| crystal | symmetry | system | functional | remark | result | expt. |
|---|---|---|---|---|---|---|
| amorphous Al2O3 surface with an OH density of 7.2 nm⁻² | - | phenylphosphonic acid adsorbed, 1.11 nm² cell | r2SCAN+rVV10 | includes a surface proton's move; one patch of a glass that a learned potential made; the slab has a lower form | shift in the slab cell's dipole moment caused by adsorption (positive end towards vacuum counted as positive) 0.31 e Å; ΔE_ZPE of adsorption 0.04 eV; ΔS_ads^harm at 250 °C, 1 bar -239 J/(mol K) | - |
| Si4O5N2 layer on Si(001) | - | Si dangling bond (backed by three Si, a centre of the Pb family) with added OH near the interface, 0.9 Å into the Si from interface 1 | HSE06 hybrid DFT | one site in one model; the site was built around H, so may be tight; a lower structure may be missing; not checked against measurements | passivation reaction energy (negative if exothermic) exchanging atoms with O2 molecules and H2 molecules (Fermi level at mid-gap of Si) -3.40 eV; E(products) − E(reactants) for passivation by H2O yielding 1/2 H2, with εF at silicon midgap -0.78 eV | - |
| amorphous In-Ga-Zn-O (In:Ga:Zn = 1:1:4) | - | Ga atom (neighbours O at 1.83, 1.89, 2.01 and 2.16 Å; H at 1.58 Å; nearest metal In at 2.90 Å; 1.58 Å from the defect) at an O vacancy holding one H (charge +1; as H on metal; the missing O was bonded to 1 Ga and 3 Zn; nearest metals Ga at 1.7 Å, Zn at 1.9 Å, Zn at 2.5 Å, Zn at 2.6 Å and Zn at 3.2 Å) | r2SCAN ΔSCF | not checked against measurements; a learned potential made the glass; includes a lasting rearrangement of the glass; without the cell's charged background, about 0.2 eV higher per unit of positive charge | Ga 2p BE shift vs. mean Ga BE of the defect-free film 0.21 eV | - |
| Si-C cleavage by HF2⁻(aq) in Si(CH2SiH3)(OH)2-CH2SiH3 (cluster model for SiC or SiCO) | - | 3 further explicit waters, etchant at 1 mol/L, associative path | PBE0-D3(BJ)/SMD//B3LYP-D4 | this method missed its lab check | ΔGRC relative to isolated reactants (T = 25 °C) 11.1 kJ mol⁻¹; Gibbs free energy of the first transition state (Si-F bond formation) relative to the separated reactants at 25 °C 76.2 kJ mol⁻¹; G_rel of the intermediate (adduct, 25 °C, separated reactants as reference) 56.2 kJ mol⁻¹; second transition-state free energy at 25 °C for silicon–carbon bond cleavage with 3 hydrogen transfers, referenced to infinitely separated reactants 148.4 kJ mol⁻¹; free energy of the product complex with respect to the isolated reactants at 25 °C -76.5 kJ mol⁻¹ | - |
| elemental silicon | - | defect pair of carbon in an interstitial position and a substitutional arsenic atom, charge 0, spin 1/2, about Cs symmetry, nucleus: C with 2 Si at 1.85 to 1.86 Å and 1 As at 1.90 Å, part of the defect and with the most spin | HSE06 hybrid DFT | sensitive to the k-mesh | isotropic ¹³C hyperfine coupling constant 74.0 MHz; dipolar part of the ¹³C hyperfine interaction, (A∥ − A_iso)/2 55.0 MHz; local spin population from Voronoi analysis 0.628 electrons; s-orbital spin population in the atom's PAW sphere 0.021 electrons; p-orbital spin population in the atom's PAW sphere 0.313 electrons | - |
| an isolated pair of neutral Be and Hg atoms | - | lowest electronic state found, spin-unrestricted | scalar-relativistic r2SCAN | - | net number of unpaired electrons at 0.45 Å 2; net number of unpaired electrons at 0.5 Å 2; net number of unpaired electrons at 0.6 Å 2; net number of unpaired electrons at 0.7 Å 2; net number of unpaired electrons at 0.8 Å 2; net number of unpaired electrons at 0.9 Å 2 | - |
| reaction Rh(Me-amd)(CO)2* → Rh(CO)2* + Me-amd* on Rh(111) | - | Me-amd: N,N'-dimethylacetamidinate | rev-vdW-DF2 | this method puts whole depositions too far uphill | reaction energy with each species adsorbed separately -0.10 eV | - |
| Cl_O in the TaN(001)/a-Al2O3/TaN(001) stack with 4.8 excess O per nm² | - | 2.0 Å from the electrode's outer plane at interface 1, at a site bonded to 2 Al + 1 Ta, 8.0×10¹³ per cm² | r2SCAN meta-GGA | one site in one model; not checked against measurements | defect formation energy at the electrode Fermi level, referenced to Cl2 and O2 molecules 3.68 eV | - |
| NH2 neutral loss (Nb(NH2)3⁻ → Nb(NH2)2⁻, gas phase) | - | - | ωB97M-V//ωB97X-D3(BJ) | not checked against measurements; a ground state's spin is unsure | dissociation energy at 0 K 3.59 eV | - |
| an isolated pair of neutral Al and Sb atoms | - | lowest electronic state found, relative to the separate atoms | scalar-relativistic Hartree-Fock | not checked against measurements | energy relative to the separated atoms at R = 0.2 Å 11650.6 eV; energy relative to the separated atoms at R = 0.25 Å 7189.1 eV; energy relative to the separated atoms at R = 0.3 Å 4789.1 eV; energy relative to the separated atoms at R = 0.35 Å 3339.5 eV; energy relative to the separated atoms at R = 0.45 Å 1703.9 eV; energy relative to the separated atoms at R = 0.5 Å 1261.7 eV | - |
| monoclinic ZrO2 | P21/c | vacancy of O, charge -1, spin 1/2, on the O site with 4 Zr at a mean 2.21 Å, about C1 symmetry, nucleus: O with 3 Zr at 2.02 to 2.11 Å, 2.1 Å from the atom with the most spin | HSE06 hybrid DFT | - | ¹⁷O isotropic hyperfine coupling constant -1.02 MHz; electron–nuclear dipolar coupling constant T for ¹⁷O (A∥ = A_iso + 2T) -2.38 MHz; ¹⁷O quadrupolar coupling constant CQ 0.73 MHz; nuclear quadrupole coupling asymmetry η 0.76; local spin population from Voronoi analysis 0.042 electrons; p-orbital spin population in the atom's PAW sphere 0.007 electrons | - |
| Y2CH2 | P-3m1, No. 164 | - | r2SCAN meta-GGA | - | cell parameter a 3.665 Å; unit-cell parameter c 6.005 Å | a = 3.656, c = 5.997 Å (diffraction) |
| clean TiN (100) facet | - | HfCl4 adsorbed on a full inhibitor layer of 3-hexyne (bound by hexyne → C6H9* + ½ H2; 2.8 per nm²), less one molecule per cell,, 1.78 nm² cell | r2SCAN+rVV10 | not checked against measurements; its electronic state is in doubt | adsorption energy for molecular (undissociated) adsorption, negative if favourable -2.06 eV | - |
| Hf0.5Zr0.5O2 (polar orthorhombic Pca2₁) doped with Ca on 3.12% of the cation sublattice and charge-balanced by vacancies on 1.56% of O sites | - | (001) film at +1% biaxial strain, one quasi-random Zr16Hf15CaO63 cell, uniform polarization reversal through the tetragonal structure | r2SCAN meta-GGA | not checked against measurements; the tetragonal structure is no minimum here, so the path may pass by others | energy of the switched state referenced to the as-built state, dopants staying on the same sites 14.5 meV per formula unit; half the switched polarization along c 43.7 μC cm⁻² | - |
| interstitial O in amorphous In-Zn oxide (In:Zn = 1:3) | - | Fermi level at the conduction band minimum, against ½O2 | HSE06 (relaxed in HSE06) | a learned potential made the glass; not checked against measurements, and a related check on crystals missed | standard deviation of the formation energy over sites, charge state 0 0.13 eV; standard deviation of the formation energy over sites, charge state -1 0.25 eV; standard deviation of the formation energy over sites, charge state -2 0.26 eV | - |
| PtAl | P213, No. 198 | nitrogen in an interstitial position | DFT (PBEsol) | not checked against measurements | ΔEf relative to the most stable N site (Pt-rich limit set by E_f = 0 for a native defect) 0.00 eV; ΔEf relative to the most stable N site (Al-rich limit set by E_f = 0 for a native defect) 0.95 eV; formation energy above that of the most favorable N site, for chemical potentials at the middle of their allowed range 0.00 eV | - |